Relaxed structures from a DFT study of Fe on B's site in BP (F-43m)

They can include metastable forms and reference structures, such as a clean host or a free molecule. Learned potentials proposed many of the starting structures, and made any amorphous part.

A periodic cell (B26FeP27, net moment 3 μB), relaxed in DD-RSH-CAM with forces of up to 0.16 eV/Å left:
54
Lattice="-6.8043 0 6.8043 0 6.8043 6.8043 -6.8043 6.8043 0" pbc="T T T"
Fe -6.804 6.805 0.011
B -4.54 2.269 2.27
B -6.797 4.521 2.298
B -9.104 6.811 2.308
B -4.503 6.8 2.308
B -6.81 9.09 2.298
P -3.401 3.403 3.398
P -5.669 5.676 3.409
P -7.938 7.935 3.409
B -9.07 4.538 4.546
B -4.536 4.536 4.545
B -6.804 6.805 4.549
B -9.072 9.075 4.545
B -4.537 9.072 4.546
P -5.68 3.401 5.663
P -7.937 5.671 5.673
P -3.402 5.683 5.661
P -10.205 7.928 5.661
P -5.67 7.94 5.672
P -7.928 10.21 5.663
B -4.532 2.27 6.785
B -6.805 4.533 6.81
B -2.271 4.537 6.785
B -9.073 6.804 6.81
B -4.534 6.807 6.81
B -6.802 9.078 6.81
P -7.939 3.396 7.928
P -10.207 5.668 7.931
P -5.673 5.673 7.929
P -7.934 7.938 7.929
P -3.4 7.942 7.931
P -10.206 10.208 7.94
P -5.669 10.215 7.928
P -12.352 8.045 8.096
P -8.06 12.37 8.096
B -9.067 4.537 9.074
B -4.544 4.542 9.072
B -6.804 6.805 9.072
B -9.063 9.069 9.072
P -7.935 5.674 10.202
P -10.199 7.935 10.209
P -5.672 7.937 10.202
P -12.482 10.206 10.204
P -7.929 10.209 10.204
P -10.213 12.48 10.209
B -9.098 6.816 11.309
B -6.813 9.1 11.309
B -13.599 11.315 11.309
B -11.313 13.599 11.309
P -8.061 8.067 12.344
P -12.35 12.348 12.344
P -10.206 10.208 12.486
B -9.095 9.095 13.597
B -11.316 11.321 13.597

A periodic cell (B26FeP27, charge -1, net moment 2 μB), relaxed in DD-RSH-CAM:
54
Lattice="-6.8043 0 6.8043 0 6.8043 6.8043 -6.8043 6.8043 0" pbc="T T T"
B -6.803 4.522 2.302
B -9.082 6.804 2.3
B -4.525 6.807 2.3
B -6.804 9.088 2.302
P -3.401 3.403 3.402
P -5.669 5.67 3.411
P -7.939 7.941 3.411
B -9.074 4.535 4.541
B -4.534 4.537 4.556
B -6.804 6.805 4.552
B -9.073 9.074 4.556
P -5.678 3.395 5.668
P -7.941 5.669 5.671
P -3.39 5.68 5.669
P -10.217 7.931 5.669
P -5.666 7.942 5.671
P -7.929 10.216 5.668
B -6.805 4.535 6.813
B -9.077 6.804 6.813
B -4.531 6.807 6.813
B -11.35 9.067 6.813
B -6.803 9.076 6.813
B -9.062 11.348 6.813
P -7.939 3.393 7.931
P -10.22 5.67 7.931
P -5.668 5.671 7.937
P -7.939 7.94 7.937
P -3.387 7.94 7.931
P -10.206 10.208 7.93
P -5.669 10.218 7.932
P -12.428 7.994 8.058
P -7.984 12.421 8.058
B -9.071 4.54 9.071
B -6.804 6.805 9.078
B -9.072 9.074 9.08
B -4.536 9.071 9.071
B -11.339 11.341 9.08
P -7.938 5.671 10.205
P -10.208 7.927 10.201
P -5.669 7.94 10.205
P -12.487 10.205 10.2
P -7.924 10.21 10.2
P -10.204 12.488 10.201
B -9.096 6.822 11.313
B -11.338 9.076 11.345
B -6.819 9.102 11.312
B -13.592 11.313 11.312
B -11.315 13.593 11.313
P -8.055 8.066 12.352
P -12.357 12.349 12.352
P -10.206 10.208 12.486
Fe -6.804 6.805 13.564
B -9.092 9.098 13.591
B -11.319 11.317 13.591

A periodic cell (B26FeP27, charge -1, net moment 4 μB), relaxed in DD-RSH-CAM with forces of up to 0.12 eV/Å left:
54
Lattice="-6.8043 0 6.8043 0 6.8043 6.8043 -6.8043 6.8043 0" pbc="T T T"
Fe -6.804 6.805 0.023
B -6.808 4.52 2.296
B -6.799 9.091 2.296
P -3.401 3.403 3.394
P -5.668 5.676 3.394
P -7.939 7.935 3.394
B -9.069 4.539 4.545
B -4.537 4.539 4.543
B -6.804 6.805 4.539
B -9.07 9.072 4.543
B -4.538 9.072 4.545
P -5.672 3.397 5.667
P -7.935 5.673 5.668
P -3.397 5.677 5.665
P -10.21 7.934 5.665
P -5.672 7.938 5.668
P -7.935 10.214 5.667
B -6.804 4.534 6.81
B -9.072 6.805 6.81
B -4.535 6.806 6.81
B -11.31 9.101 6.814
B -6.804 9.077 6.81
B -9.101 11.314 6.814
P -7.936 3.391 7.929
P -10.212 5.673 7.932
P -5.673 5.673 7.933
P -7.935 7.938 7.933
P -3.396 7.938 7.932
P -10.206 10.208 7.923
P -5.672 10.219 7.929
P -12.344 8.056 8.062
P -8.068 12.359 8.062
B -9.066 4.539 9.07
B -4.542 4.54 9.077
B -11.306 6.814 9.111
B -6.804 6.805 9.078
B -9.066 9.071 9.077
B -4.541 9.072 9.07
B -9.106 13.601 9.11
P -7.937 5.673 10.207
P -10.2 7.927 10.208
P -5.67 7.937 10.207
P -12.49 10.206 10.203
P -7.922 10.209 10.204
P -10.211 12.488 10.208
B -9.095 6.825 11.319
B -6.817 9.098 11.32
B -13.595 11.317 11.32
B -11.316 13.591 11.319
P -8.055 8.062 12.35
P -12.357 12.353 12.35
P -10.206 10.207 12.481
B -9.095 9.094 13.595
B -11.316 11.321 13.595
